* wurtzite AlSb (P63mc): PBE computed energy gap 1.0 eV [experiment: AlSb (sphalerite, F-43m): band gap = 1.6 eV (298 K)]
* B2NP (R3m): GW (G0W0@PBE) computed energy gap 1.2 eV
* Sn2S3Se (P3m1), under 1.5 GPa pressure: GW (G0W0@PBE) computed energy gap 1.1 eV
* CsRbGe2Cl6 (Pm): HSE06 computed energy gap 4.7 eV
* Cd5ZnS3Se3 (P3m1), under biaxial strain of +1% in the (0001) plane, other dimensions fixed: PBE computed energy gap 0.7 eV
* GaAlO3 (Cm), +1% biaxial strain in the (001) plane: HSE06@PBE computed energy gap 4.6 eV [experiment: GaAlO3 (alloy, R-3c): band gap = 6.45 eV (film, XPS energy-loss onset)]
* cubic BAs (F-43m): WC computed energy gap 1.1 eV [experiment: band gap = 1.82 eV (zincblende)]
* BaFCl (P4/nmm), under biaxial strain of -1.5% in the (100) plane, other dimensions fixed: HSE06@PBE computed energy gap 6.8 eV
* RuRh (C2): LDA computed energy gap 0.0 eV
* Cd4Hg2SeSTe4 (C2): HSE06 computed energy gap 0.8 eV
* GaAl3B4N8 (Pmm2): r2SCAN+D3(BJ) computed energy gap 2.8 eV
* orthorhombic SnS (Pnma): LDA (VWN) computed energy gap 0.7 eV [experiment: band gap = 1.09 eV (orthorhombic, 300 K)]
* TaNb3Bi4 (Pmm2), under 6 GPa pressure: WC computed energy gap 0.0 eV
* Sr2ZrTiO6 (Pmm2): mBJ computed energy gap 3.4 eV
* CsPbI3 (Pnma): PBE+D3(BJ) computed energy gap 2.4 eV
* Au4Al5Zn3 (P-42m): PBE computed energy gap 0.0 eV